Calculated properties

At the DFT-PBE level, B20 CoSi (space group P213) shows a volume of 11.0 Å³/atom. According to DFT-r2SCAN, B1 Pb1 Ti3 (space group Pm3̄m, #221) has a volume of 16.3 Å³/atom. When SrSe (Fm-3m) is measured, the volume is 30.23 Å³/atom (diffraction). At the DFT-PBE level, B1 SrSe shows a volume of 31.3 Å³/atom. Experiment gives Zn (P63/mmc) a volume of 15.21 Å³/atom (diffraction). According to DFT-PBEsol, hcp Zn (space group P63/mmc) has a volume of 14.4 Å³/atom. According to r2SCAN+rVV10+SOC, WAlN2 (space group P3m1) has a volume of 11.0 Å³/atom. Measurements on FeAs2 (Pnnm) at ambient pressure find a volume of 15.24 Å³/atom (diffraction). At the PET-OMAD-S (machine-learned potential) level, FeAs2 (space group Pnnm) (at 10 GPa) shows a volume of 13.9 Å³/atom. According to DFT-PBEsol, wurtzite MgSe (space group P63mc) (at 6 GPa) has a volume of 23.6 Å³/atom. According to PET-OMAD-S (machine-learned potential), B6 Lu2 Zr1 (space group R3̄m, #166) has a volume of 10.4 Å³/atom. According to PET-OMat-S (machine-learned potential), ordered Cd₀.₅Zn₀.₅Se (space group P4̄m2, #115) (4 GPa) has a volume of 24.8 Å³/atom. According to DFT (LDA), YB2C2 (space group P4/mbm) has a volume of 9.7 Å³/atom. Measurements on N1 Ti1 (Fm-3m) find a volume of 9.49 Å³/atom (diffraction). At the GFN1-xTB (tight binding) level, N1 Ti1 shows a volume of 9.2 Å³/atom. As measured, unstrained CoSi2 (Fm-3m) has a volume of 12.87 Å³/atom (diffraction). According to PBE+rVV10L, fluorite-type CoSi₂ (uniaxial strain ε = +1.5% along [001]) has a volume of 12.8 Å³/atom.